How well do first-principles methods describe Heusler Ni2MnSn (Fm-3m)?

### Formation energy
| source | value | notes |
|---|---|---|
| HSE06, corrected for spin-orbit coupling | -0.327 eV/atom | calculated |
| BEEF-vdW, with its ensemble's spread | -0.202 eV/atom | calculated |
| DFT-PBEsol | -0.167 eV/atom | calculated |
| r²SCAN+D4 | -0.261 eV/atom | calculated |
| B3LYP | -0.235 eV/atom | calculated |
| DFT (LDA) | -0.075 eV/atom | calculated |
| DFT-r2SCAN | -0.241 eV/atom | calculated |
| DFT-HSE06 | -0.328 eV/atom | calculated |
| r²SCAN0 | -0.225 eV/atom | calculated |
| AM05 | -0.172 eV/atom | calculated |
| r²SCAN+rVV10, corrected for spin-orbit coupling | -0.264 eV/atom | calculated |
| r²SCAN+rVV10 | -0.267 eV/atom | calculated |
| PBE0 | -0.332 eV/atom | calculated |
| DFT-PBE | -0.161 eV/atom | calculated |
| experiment | -118.8 kJ/mol, or -0.3078 eV/atom | formation enthalpy, 298 K, direct reaction calorimetry |
| experiment | -119 kJ/mol, or -0.308 eV per atom | formation enthalpy, give or take 0.03, by high-temperature direct reaction calorimetry |

### Volume
| source | value | notes |
|---|---|---|
| DFT-PBE | 13.9 Å³/atom | calculated |
| DFT-HSE06 | 13.9 Å³/atom | calculated |
| SevenNet-0 (machine-learned potential) | 13.85 Å³/atom | calculated |
| MS2 | 13.3 Å³/atom | calculated |
| r²SCAN+D4 | 13.51 Å³/atom | calculated |
| LAK | 14.43 Å³/atom | calculated |
| DFT-r2SCAN | 13.63 Å³/atom | calculated |
| SevenNet-l3i5 (machine-learned potential) | 13.83 Å³/atom | calculated |
| BLYP | 14.63 Å³/atom | calculated |
| DFT (LDA) | 12.79 Å³/atom | calculated |
| PBE0 | 13.85 Å³/atom | calculated |
| PET-OMat-S (machine-learned potential) | 13.79 Å³/atom | calculated |
| MACE-MPA-0 (a learned potential that was trained on PBE), at its own relaxed structure and not DFT's | 13.95 Å³/atom | calculated |
| DFT-PBEsol | 13.24 Å³/atom | calculated |
| experiment | 13.85 Å³/atom | diffraction |
| experiment | 13.91 Å³/atom | diffraction |

### Lattice constant a
| source | value | notes |
|---|---|---|
| DFT (LDA) | 5.886 Å | calculated |
| rVV10 | 6.081 Å | calculated |
| r²SCAN+D4 | 6.002 Å | calculated |
| vdW-DF3-opt2 | 6.006 Å | calculated |
| rev-vdW-DF2 | 6.015 Å | calculated |
| DFT-HSE06 | 6.058 Å | calculated |
| PBE0 | 6.051 Å | calculated |
| optB88-vdW | 6.047 Å | calculated |
| DFT-r2SCAN | 6.021 Å | calculated |
| DFT-PBE | 6.058 Å | calculated |
| BLYP | 6.163 Å | calculated |
| HSEsol | 5.989 Å | calculated |
| r²SCANh | 6.025 Å | calculated |
| DFT-PBEsol | 5.962 Å | calculated |
| experiment | 6.053 Å | X-ray diffraction |
| experiment | 6.053 Å | L21, 298 K |
| experiment | 6.045 Å | D0_3 |
| experiment | 6.052 Å | L2_1 |